First-principles data

rhombohedral Sc$_2$LuAlO$_6$ (#146)
functional: MACE-MPA-0 (machine-learned potential)
remark: without LO-TO splitting
top zone-centre optical mode: 641 cm⁻¹

NbBiI (P3m1)
functional: PBE+D3(BJ)
heat of formation: -0.11 eV atom⁻¹

Hg2Zn2S3Te (P3m1), +2.25% shear strain between [1-100] and [0001]
functional: Stillinger-Weber (force field)
strain-induced change in total energy: 0.813 meV/atom
shear stress: 0.475 GPa

Gd2O2Se (I4/mmm), on the lattice of Gd2O2Te
functional: DFT-r2SCAN
magnetization M: 2.80 Bohr magnetons per atom

rock-salt SiC (Fm-3m)
functional: non-SCC DFTB (tight binding)
Debye temperature Θ$_D$ from the average sound velocity: 1356 K
experimental value: SiC (3C, F-43m): Debye temperature 1200 K (quoted as acoustic-phonon Debye temperature, approximate)

zinc monoxide, +5.4% shear strain between [0001] and [11-20]
functional: DFT-PBEsol
strain-induced change in total energy: 3.840 meV/atom
shear stress: 1.937 GPa

trigonal Zr$_2$TiO$_6$ (#164)
functional: SevenNet-l3i5+D3(BJ) (machine-learned potential)
heat of formation: -3.16 eV atom⁻¹

tetragonal Mn$_6$Cd$_2$CN (#123)
functional: DFT-HSE06
magnetization M: 2.19 Bohr magnetons per atom

Sr2ZrPbO6 (P4/mmm), on the lattice of Ba2ZrPbO6
functional: MACE-MPA-0 (machine-learned potential)
bulk modulus B: 106 GPa

monoclinic HfZrTiSiO$_8$ (#3), -2% biaxial strain in the (100) plane
functional: DFT-PBE
remark: doubtful
hole conductivity effective mass (directional harmonic mean): 2.601 m₀

trigonal tellurium
functional: r2SCAN+D3(BJ)
remark: without LO-TO splitting
top zone-centre optical mode: 139 cm⁻¹
experimental value: highest zone-centre phonon 144 cm⁻¹ (crystalline tellurium (helical chains), Raman spectroscopy)

cubic Laves phase LuAl$_2$
functional: revTPSS
density of states N(E) averaged over approximately E$_F$ ± 0.2 eV: 0.618 states/eV per atom

orthorhombic AgAuTe (#63)
functional: optB88-vdW
remark: doubtful: it relaxed to a cell whose proportions differ from the given one's by over 8%
bulk modulus B: 41 GPa

trigonal HgBiS$_2$ (#156)
functional: DFT-PBEsol
density of states N(E) averaged over approximately E$_F$ ± 0.2 eV: 0.418 states/eV per atom
Fermi velocity averaged over the Fermi surface: 4.478 10⁵ m/s

monoclinic silicon(IV) oxide (#5), +1% biaxial strain in the (001) plane
functional: DFT-PBE
computed band-gap energy: 5.56 eV
experimental value: unstrained SiO2 (quartz, P3121): band gap 9.0 eV (approximate)

Zn2SnSiO6 (R3), +1% biaxial strain in the (0001) plane
functional: HSE06@PBE
computed band-gap energy: 3.71 eV

trigonal GaAl$_2$Br$_9$ (#164)
functional: DFT (LDA)
remark: doubtful
density of states N(E) averaged over approximately E$_F$ ± 0.4 eV: 0.376 states/eV per atom

MgPbO$_2$, sheet, -3% biaxial strain in its plane
functional: PBE0@PBE
computed direct gap E$_g$,dir: 5.048 eV

orthorhombic ordered W$_{0.5}$Mo$_{0.5}$N (#25), +3% biaxial strain in the (001) plane
functional: DFT-PBE
density of states N(E) averaged over approximately E$_F$ ± 0.2 eV: 0.557 states/eV per atom
Fermi velocity averaged over the Fermi surface: 5.052 10⁵ m/s
strain-induced change in total energy: 41.20 meV/atom
mean in-plane normal stress in the tension-positive convention: 20.24 GPa

tetragonal LuBa$_2$Cu$_3$O$_6$ (#123), +0.8% uniaxial strain along [001]
functional: DFT-r2SCAN
strain-induced change in total energy: 0.193 meV/atom
uniaxial stress (tension positive): 0.824 GPa

trigonal PbTiCSn (#156)
functional: r2SCAN+rVV10
density of states N(E) averaged over approximately E$_F$ ± 0.4 eV: 0.460 states/eV per atom

trigonal Cd$_2$ZnS$_3$ (#156)
functional: DFT-PBEsol
remark: without LO-TO splitting
top zone-centre optical mode: 326 cm⁻¹

monoclinic ZrTi$_2$PdSi$_4$ (#6), +3% uniaxial strain along [010], other dimensions held
functional: DFT-PBEsol
strain-induced change in total energy: 8.974 meV/atom
uniaxial stress (tension positive): 6.353 GPa

rhombohedral ordered Cd$_{0.5}$Zn$_{0.5}$S (#160)
functional: PBEsol+D3
VRH shear modulus G: 23.40 GPa
Hill Young's modulus E$_H$: 63.76 GPa
second-order elastic constant C$_{11}$: 110.5 GPa
second-order elastic constant C$_{12}$: 57.81 GPa
second-order elastic constant C$_{13}$: 57.29 GPa